Within GGA-PBE, ZnSe is found to have an isotropic shear modulus of 27.3 GPa, an isotropic Young's modulus of 70.6 GPa, an isotropic Poisson's ratio of 0.292, an elastic constant C11 of 79.7 GPa, an elastic constant C12 of 45.1 GPa and an elastic constant C13 of 45.1 GPa. Experimentally, it has a shear modulus of 29.1 GPa, a Young's modulus of 67.2 GPa (cubic), a Poisson's ratio of 0.28 (polycrystal, CVD), a C11 of 89.5 GPa (cubic, single crystal, 300 K, ultrasonic) and a C12 of 48.81 GPa (single crystal).

Within BEEF-vdW, c-BAs is found to have an isotropic shear modulus of 125 GPa, an isotropic Young's modulus of 283 GPa, an isotropic Poisson's ratio of 0.132, an elastic constant C11 of 264 GPa, an elastic constant C12 of 59.8 GPa and an elastic constant C13 of 59.8 GPa. In the lab, it shows a shear modulus of 128 GPa (zincblende, single crystal, averaged), a Young's modulus of 388 GPa (cubic, single crystal), a Poisson's ratio of 0.22 (cubic), a C11 of 285 GPa (cubic, single crystal, 298 K) and a C12 of 79.5 GPa (cubic, single crystal, 298 K).

Within GGA-PBEsol, cubic Laves phase LaAl2 (Fd-3m) is found to have an isotropic shear modulus of 47.6 GPa, an isotropic Young's modulus of 117 GPa, an isotropic Poisson's ratio of 0.227, an elastic constant C11 of 147 GPa, an elastic constant C12 of 33.9 GPa and an elastic constant C13 of 33.9 GPa. Measurements on it find a C11 of 144 GPa.

triclinic CuWO4 (P-1) was studied in vdW-DF3-opt2, where its isotropic shear modulus equals 53.0 GPa, its isotropic Young's modulus equals 137 GPa, its isotropic Poisson's ratio equals 0.293, its elastic constant C11 equals 174 GPa, its elastic constant C12 equals 105 GPa and its elastic constant C13 equals 98.5 GPa.

chlorargyrite (AgCl) was studied in optB88-vdW, where its isotropic shear modulus equals 8.23 GPa, its isotropic Young's modulus equals 23.4 GPa, its isotropic Poisson's ratio equals 0.420, its elastic constant C11 equals 68.7 GPa, its elastic constant C12 equals 39.0 GPa and its elastic constant C13 equals 39.0 GPa. Experiment gives it a shear modulus of 7.099 GPa (face centered cubic), a Young's modulus of 19.98 GPa (face centered cubic), a Poisson's ratio of 0.41 (cerargyrite), a C11 of 59.6 GPa (single crystal) and a C12 of 36.2 GPa (single crystal, 293 K, ultrasonic).

Within rVV10, skutterudite Ru4LaP12 is found to have an isotropic shear modulus of 96.1 GPa, an isotropic Young's modulus of 237 GPa, an isotropic Poisson's ratio of 0.235, an elastic constant C11 of 273 GPa, an elastic constant C12 of 87.5 GPa and an elastic constant C13 of 87.5 GPa.

cubic perovskite SrGeO3 was studied in LDA, where its isotropic shear modulus equals 138 GPa, its isotropic Young's modulus equals 337 GPa, its isotropic Poisson's ratio equals 0.218, its elastic constant C11 equals 349 GPa, its elastic constant C12 equals 124 GPa and its elastic constant C13 equals 124 GPa.

Within r²SCAN, fluorite CaF2 is found to have an isotropic shear modulus of 44.5 GPa, an isotropic Young's modulus of 115 GPa, an isotropic Poisson's ratio of 0.287, an elastic constant C12 of 48.4 GPa, an elastic constant C13 of 48.4 GPa and an elastic constant C44 of 35.6 GPa. As measured, CaF2 (Fm-3m) has a shear modulus of 42.4 GPa (fluorite, 298 K, isotropic average), a Young's modulus of 96 GPa, a Poisson's ratio of 0.28 (fluorite), a C12 of 44 GPa (single crystal, 298 K, adiabatic) and a C44 of 34.49 GPa (single crystal, 220 K).

Within rev-vdW-DF2, Ti4AlN3 MAX phase is found to have an isotropic shear modulus of 156 GPa, an isotropic Young's modulus of 373 GPa, an isotropic Poisson's ratio of 0.197, an elastic constant C11 of 417 GPa, an elastic constant C12 of 105 GPa and an elastic constant C13 of 107 GPa. In the lab, it shows a shear modulus of 127 GPa (polycrystal, under 1 vol% TiN), a Young's modulus of 310 GPa (polycrystal, less than 1 vol% TiN) and a Poisson's ratio of 0.22.

A15 Mo3Si was studied in r²SCAN0, where its isotropic shear modulus equals 159 GPa, its isotropic Young's modulus equals 402 GPa, its isotropic Poisson's ratio equals 0.267, its elastic constant C11 equals 551 GPa, its elastic constant C12 equals 155 GPa and its elastic constant C13 equals 155 GPa. In experiments on it, the Young's modulus is 295 GPa (A15) and the C11 is 505 GPa (single crystal, nanoindentation).

Within SCAN, SnMn3 (P6_3/mmc, #194) is found to have an isotropic shear modulus of 48.2 GPa, an isotropic Young's modulus of 107 GPa and an isotropic Poisson's ratio of 0.107.

MgCaSiO4 olivine was studied in r²SCAN0, where its isotropic shear modulus equals 62.1 GPa, its isotropic Young's modulus equals 158 GPa, its isotropic Poisson's ratio equals 0.272, its elastic constant C11 equals 164 GPa, its elastic constant C12 equals 83.4 GPa and its elastic constant C13 equals 63.7 GPa. Experimentally, it has a shear modulus of 55.2 GPa (monticellite (olivine), single crystal, 298 K, isotropic average).

Within r²SCANh, cubic TiBaO3 (Pm-3m, #221) is found to have an isotropic shear modulus of 123 GPa, an isotropic Young's modulus of 304 GPa, an isotropic Poisson's ratio of 0.230, an elastic constant C11 of 326 GPa, an elastic constant C12 of 119 GPa and an elastic constant C13 of 119 GPa. In experiments on it, the Young's modulus is 120 GPa (cubic, ceramic, above Tc), the C11 is 214 GPa (cubic) and the C12 is 140 GPa (cubic). In experiments on TiBaO3 (P4mm), the Poisson's ratio is 0.325 (298 K). In experiments on TiBaO3 (tetragonal, P4mm), the shear modulus is 67 GPa (polycrystal, 293 K).

rock-salt SnTe was studied in vdW-DF2, where its isotropic shear modulus equals 21.9 GPa, its isotropic Young's modulus equals 53.7 GPa, its isotropic Poisson's ratio equals 0.224, its elastic constant C11 equals 85.0 GPa, its elastic constant C12 equals 6.1 GPa and its elastic constant C13 equals 6.1 GPa. As measured, it has a shear modulus of 19.7 GPa (ultrasonic pulse echo), a Young's modulus of 51.2 GPa (ultrasonic pulse echo), a Poisson's ratio of 0.3 (ultrasonic pulse echo), a C11 of 109.3 GPa (298 K) and a C12 of 2.1 GPa (298 K).

Pb5Ge3O11 (P3, #143) was studied in BLYP, where its isotropic shear modulus equals 17.5 GPa, its isotropic Young's modulus equals 42.8 GPa, its isotropic Poisson's ratio equals 0.226, its elastic constant C11 equals 55.7 GPa, its elastic constant C12 equals 20.5 GPa and its elastic constant C13 equals 8.6 GPa. Experimentally, it has a shear modulus of 23.91 GPa (trigonal, single crystal, 298 K, Hill average of single-crystal constants, adiabatic, resonance), a Poisson's ratio of 0.249 (trigonal, single crystal, 298 K, Hill average of single-crystal constants, adiabatic, ultrasonic pulse), a C11 of 67.8 GPa (298 K, ultrasonic pulse superposition), a C12 of 25.2 GPa (298 K, ultrasonic pulse superposition) and a C13 of 18.9 GPa (298 K, ultrasonic).

rutile-type CoF2 was studied in r²SCAN, where its isotropic shear modulus equals 36.0 GPa, its isotropic Young's modulus equals 98.0 GPa, its isotropic Poisson's ratio equals 0.361, its elastic constant C11 equals 128 GPa, its elastic constant C12 equals 108 GPa and its elastic constant C13 equals 97.2 GPa. In experiments on CoF2 (P42/mnm), the shear modulus is 39.2 GPa (single crystal, Voigt-Reuss-Hill average of measured single-crystal constants) and the Poisson's ratio is 0.347 (rutile, 298 K, Hill average from single-crystal elastic constants, ultrasonic pulse).

Within r²SCAN0, phenacite (Be2SiO4) is found to have an isotropic shear modulus of 109 GPa, an isotropic Young's modulus of 276 GPa, an isotropic Poisson's ratio of 0.270, an elastic constant C11 of 350 GPa, an elastic constant C12 of 148 GPa and an elastic constant C13 of 95.4 GPa. In the lab, it shows a shear modulus of 98.9 GPa (isotropic average of measured elastic constants), a C11 of 341.9 GPa, a C12 of 148 GPa and a C13 of 136 GPa (phenacite, single crystal, 298 K).

Al2Ce (Fd-3m, #227) was studied in BLYP, where its isotropic shear modulus equals 36.9 GPa, its isotropic Young's modulus equals 91.1 GPa, its isotropic Poisson's ratio equals 0.234, its elastic constant C11 equals 111 GPa, its elastic constant C12 equals 30.1 GPa and its elastic constant C13 equals 30.1 GPa. Measurements on it find a Poisson's ratio of 0.168.

Within vdW-DF3-opt2, rutile NiF2 (P4_2/mnm, #136) is found to have an isotropic shear modulus of 36.5 GPa, an isotropic Young's modulus of 99.4 GPa, an isotropic Poisson's ratio of 0.361, an elastic constant C11 of 134 GPa, an elastic constant C12 of 116 GPa and an elastic constant C13 of 92.7 GPa. Experiment gives it a shear modulus of 45.9 GPa, a Poisson's ratio of 0.331 (rutile, 300 K, Hill average from single-crystal elastic constants, ultrasonic pulse), a C11 of 145 GPa (300 K, ultrasonic pulse superposition), a C12 of 110.4 GPa (300 K, ultrasonic pulse superposition) and a C13 of 90.9 GPa (300 K, ultrasonic pulse superposition).

Within r²SCAN+D4, rock-salt CrN (Fm-3m, #225) is found to have an isotropic shear modulus of 197 GPa, an isotropic Young's modulus of 477 GPa, an isotropic Poisson's ratio of 0.208, an elastic constant C11 of 625 GPa, an elastic constant C12 of 96.4 GPa and an elastic constant C13 of 96.4 GPa. Experiment gives it a Young's modulus of 400 GPa (298 K). Experiment gives CrN (Fm-3m) a Poisson's ratio of 0.22 (film) and a C11 of 540 GPa (film, X-ray diffraction strain analysis of a polycrystalline coating).

Within r²SCAN0, 211 MAX phase AlTa2C is found to have an isotropic shear modulus of 128 GPa, an isotropic Young's modulus of 321 GPa, an isotropic Poisson's ratio of 0.255, an elastic constant C11 of 365 GPa, an elastic constant C12 of 157 GPa and an elastic constant C13 of 138 GPa. When AlTa2C (P63/mmc) is measured, the shear modulus is 121 GPa (211 MAX phase), the Young's modulus is 292 GPa (211 MAX phase) and the Poisson's ratio is 0.2 (211 MAX phase).

kagome metal Bi5Ti3Cs was studied in LDA, where its isotropic shear modulus equals 18.1 GPa, its isotropic Young's modulus equals 46.0 GPa, its isotropic Poisson's ratio equals 0.271, its elastic constant C11 equals 97.9 GPa, its elastic constant C12 equals 44.7 GPa and its elastic constant C13 equals 16.4 GPa.

Be3Mn4Si3O12S (P-43n) was studied in r²SCAN+rVV10, where its isotropic shear modulus equals 45.1 GPa, its isotropic Young's modulus equals 121 GPa, its isotropic Poisson's ratio equals 0.339, its elastic constant C11 equals 171 GPa, its elastic constant C12 equals 102 GPa and its elastic constant C13 equals 102 GPa.

AlTi2C MAX phase (P6_3/mmc, #194) was studied in MS2, where its isotropic shear modulus equals 126 GPa, its isotropic Young's modulus equals 293 GPa, its isotropic Poisson's ratio equals 0.168, its elastic constant C11 equals 327 GPa, its elastic constant C12 equals 63.5 GPa and its elastic constant C13 equals 63.1 GPa. Measurements on AlTi2C (P63/mmc) find a shear modulus of 118 GPa, a Young's modulus of 277 GPa (MAX phase) and a Poisson's ratio of 0.19.